[DFT-PBEsol] (0001)-oriented InCu3O2 surface (R-3m, rhombohedral), 13.0 Å thick layer: surface energy per unit area = 0.09 J/m²
[r²SCAN+D3(BJ)] Mo4S6TeSe (Cm, monoclinic), neutral V(Mo) (site 4 of 4), simulation box of 24 atoms: average nearest-neighbor outward relaxation at the defect site = -0.023 Å, largest displacement of a host atom = 0.479 Å
[HSE03] Mg2SSe (R3m), neutral Mg vacancy (next to 3 S and 1 Se), 32-atom cell: calculated largest energy gap near the Fermi level = 2.445 eV, calculated energy separation between the highest filled and lowest empty states = 0.680 eV, net spin magnetisation per cell = 2 Bohr magnetons, maximum local spin moment = 0.386 Bohr magnetons
[DFT-PBE] InGaZnO4 (R3m, rhombohedral), F(O) (next to 1 Ga and 3 Zn), sublattice concentration 1/16: ΔE_sub = -0.18 eV
[r²SCAN+SOC] Si6C3SnGe2 (Cm), (010) surface, 16.2 Å film: work function φ = 4.88 eV
[DFT-PBEsol] Ge5Si9 (Imm2, orthorhombic): lattice parameter along the a axis = 3.902 Å, length of lattice vector b = 3.903 Å, lattice parameter c = 38.50 Å
[MACE-MPA-0 (machine-learned potential)] Hf3ZrC2N2 (I4/mmm), S substituting for N, 1 in 8: ΔE_sub = 1.91 eV
[r²SCAN+D3(BJ)] Bi4Sb4Te11Se (Pm, monoclinic) (remark: doubtful: the gap is so narrow that the bands may be inverted): direction-averaged hole mass m_h (harmonic mean) = 0.047 m₀
[DFT-PBE] Si3C2 (Cm, monoclinic): lattice parameter along the a axis = 18.14 Å, length of lattice vector b = 2.918 Å, lattice parameter c = 4.689 Å, density ρ = 2.995 g cm⁻³, ⟨d_NN⟩ = 1.858 Å, β angle of the conventional unit cell = 104.7 °
[DFT-r2SCAN] clinocervantite (SbO2): lattice parameter along the a axis = 12.10 Å, length of lattice vector b = 4.865 Å, lattice parameter c = 5.397 Å, density ρ = 6.636 g cm⁻³, ⟨d_NN⟩ = 1.997 Å, β angle of the conventional unit cell = 104.3 °; vs experiment: a = 12.057, b = 4.835, c = 5.384 Å (single crystal, single-crystal X-ray diffraction, on the paper's own axes); SbO2 (cervantite, Pna21): density = 6.641 g/cm³ (X-ray density)
[DFT-r2SCAN] PdAu, (11-20) film, approx. thickness: 7 Å, orientation: {110} (parent cubic basis) (remark: doubtful): electronic DOS in a window of about ±0.2 eV centered on the Fermi energy = 0.647 states/eV per atom
[revPBE+SOC] WMoSi4, (010) film, about 8 Å thick ({001} on the underlying tetragonal axes), with Al for the outermost Si: work function φ = 3.19 eV
[DFT (LDA)] (110)-oriented MnAl surface (P4/mmm, tetragonal), 3.9 Å thick layer: maximum local spin moment = 3.132 Bohr magnetons
[PET-OMat-S+D3(BJ) (machine-learned potential)] HfSSe (C2/m, monoclinic), sheet, 3-layer: energy of cleavage = 0.42 J/m²
[DFT-r2SCAN] VOCl (Pmmn, orthorhombic), Co(V), Co doping level: 25%: electronic DOS in a window of about ±0.4 eV centered on the Fermi energy = 0.307 states/eV per atom, spin polarisation near the Fermi level = 99.07 %, net spin magnetisation per cell = 8 Bohr magnetons, maximum local spin moment = 2.611 Bohr magnetons
[DFT (LDA)] (001)-oriented Fe surface (Fm-3m, cubic), 3.4 Å thick layer: work function φ = 5.09 eV; vs experiment: Fe (bcc, Im-3m): work function = 4.68 eV (single crystal, (001) face)
[DFT-r2SCAN] Zr3Ta2C5 (C2/m), neutral C vacancy (site 2 of 3), 30-atom cell: electronic DOS in a window of about ±0.4 eV centered on the Fermi energy = 0.243 states/eV per atom
[DFT-PBE] PdFe3 (Fm-3m, cubic): net magnetic moment μ = 2.18 μB/atom
[DFT-PBE] hcp Ag (P63/mmc), (11-20) surface, 7.2 Å film: electronic DOS in a window of about ±0.2 eV centered on the Fermi energy = 0.280 states/eV per atom
[DFT-PBEsol] OsSbSe (P21/c), (010) surface, 9.5 Å film: surface energy per unit area = 1.31 J/m²
[PBE+D3(BJ)] TiSeS (P-3m1), neutral S vacancy, 24-atom cell (remark: doubtful): electronic DOS in a window of about ±0.4 eV centered on the Fermi energy = 0.494 states/eV per atom
[DFT-PBE] Bi2ScSbSe2Te4, neutral Te vacancy (next to 1 Sb and 2 Sc) in a sheet, 20-atom cell, from the pure elements: formation enthalpy = 2.06 eV
[HSE06@PBE] HfSn3Se3S5, sheet: ionisation energy = 6.69 eV
[DFT-PBEsol] Hf3S2Se2Te2, neutral V(Hf) (next to 1 S, 3 Se and 2 Te) in a sheet, simulation box of 27 atoms: vertical height h between the lowest and highest atoms = 3.855 Å, average nearest-neighbor outward relaxation at the defect site = -0.065 Å, largest displacement of a host atom = 0.453 Å